Computed values

Calculations on SnTiBa$_2$O$_6$ (I4/mmm, tetragonal) (lattice fixed to that of Sr$_2$TiSnO$_6$) with DFT-LDA (remark: without LO-TO splitting) yield a top zone-centre optical mode of 855 1/cm.
With PET-MAD-S 1.6 (machine-learned potential), we obtain for Nb$_4$TiC$_2$N$_3$ (R-3m, rhombohedral) (remark: without LO-TO splitting) a top zone-centre optical mode of 601 1/cm.
Calculations on MoRu (P4/mmm) with RPBE (remark: without LO-TO splitting) yield a top zone-centre optical mode of 203 1/cm.
With SevenNet-l3i5 (machine-learned potential), we obtain for InTe (I4/mcm, tetragonal) (+3% biaxial strain in (001), no Poisson relaxation) (remark: without LO-TO splitting) a top zone-centre optical mode of 162 1/cm.
Calculations on Fe3Co2Ni (P4/mmm) with PET-OMat-S (machine-learned potential) (remark: without LO-TO splitting) yield a top zone-centre optical mode of 247 1/cm.
Calculations on ordered PbS$_{0.5}$Se$_{0.5}$ (R-3m, rhombohedral) ((0001) biaxial strain, ε = -0.75%) with PET-MAD-S 1.6 (machine-learned potential) (remark: without LO-TO splitting) yield a top zone-centre optical mode of 189 1/cm.
With PET-MAD-S 1.6 (machine-learned potential), we obtain for VTaS$_5$ (I4mm, tetragonal) (remark: without LO-TO splitting) a top zone-centre optical mode of 467 1/cm.
Calculations on a sheet of MoS$_2$ with DFT (PBE) (remark: without LO-TO splitting) yield a top zone-centre optical mode of 458 1/cm.
Calculations on Al$_4$AgNi$_2$Rh (P4/mmm, tetragonal) with PET-OMat-S (machine-learned potential) (remark: without LO-TO splitting) yield a top zone-centre optical mode of 328 1/cm.
Measurements on unstrained LiO (P63/mmc) find a highest zone-centre phonon of 790 cm⁻¹ (powder, Raman). With DFT (PBE), we obtain for hexagonal LiO ([11-20] axis strained uniaxially by +0.8%) (remark: without LO-TO splitting) a top zone-centre optical mode of 799 1/cm.
With DFT (PBEsol), we obtain for GeSiO4 (Cmmm) (on the lattice of SnSiO4) (remark: without LO-TO splitting) a top zone-centre optical mode of 710 1/cm.
In experiments on unstrained MgO (rocksalt, Fm-3m), the highest zone-centre phonon is 396 cm⁻¹ (single crystal, 300 K, infrared spectroscopic ellipsometry). With PET-OMat-S (machine-learned potential), we obtain for h-MgO (P6$_3$/mmc, hexagonal) ((11-20) biaxial strain, ε = -1.6%) (remark: without LO-TO splitting) a top zone-centre optical mode of 553 1/cm.